[GGA-PBEsol] OsTeSe (space group Pmn2₁, no. 31) (remark: doubtful): hole mass (harmonic mean over directions) = 0.650 m_e
[PBE+D3(BJ)] Pt₄SSe₄Te₃ (space group P3m1, no. 156), +1.5% biaxial (0001) strain at constant perpendicular cell length: energy relative to the unstrained cell = 6.782 meV/atom, mean in-plane stress, positive in tension = 3.370 GPa
[r²SCAN] B19 TiPd, uniaxial [010] strain of +4.5%: volume = 15.8 Å³/atom; vs measured: unstrained TiPd (Pm-3m): volume = 16.08 Å³/atom (diffraction)
[GGA-PBEsol] ScZnInO₄ (space group R3m, no. 160), (0001) biaxial strain, ε = +3%: lattice constant a = 3.503 Å, lattice constant c = 25.70 Å, density = 5.275 g/cm³, mean distance to the nearest neighbour = 2.051 Å, shortest distance from Zn to its first shell of neighbours = 1.968 Å, longest distance from Zn to its first shell of neighbours = 2.071 Å
[LDA] BiVO₂Se₂ (space group P6̄m2, no. 187) (remark: doubtful: it includes the strain energy of another functional's geometry): formation energy = -0.77 eV/atom
[GGA-PBEsol] Cd₂HgS₂Se (space group Imm2, no. 44): shear modulus (Hill average) = 16.28 GPa, Young's modulus (Hill average) = 44.67 GPa, Poisson's ratio (Hill average) = 0.372, longitudinal speed of sound in a polycrystal = 3.639 km/s, transverse speed of sound in a polycrystal = 1.644 km/s
[GGA-PBE] KNO₃-IV, +3% biaxial (001) strain at constant perpendicular cell length: calculated smallest direct gap = 2.988 eV
[WC] Zr₅Ge₃ (space group P6₃/mcm, no. 193), uniaxial [0001] strain of +3%: density of states within about 0.4 eV of the Fermi level = 0.571 states/eV per atom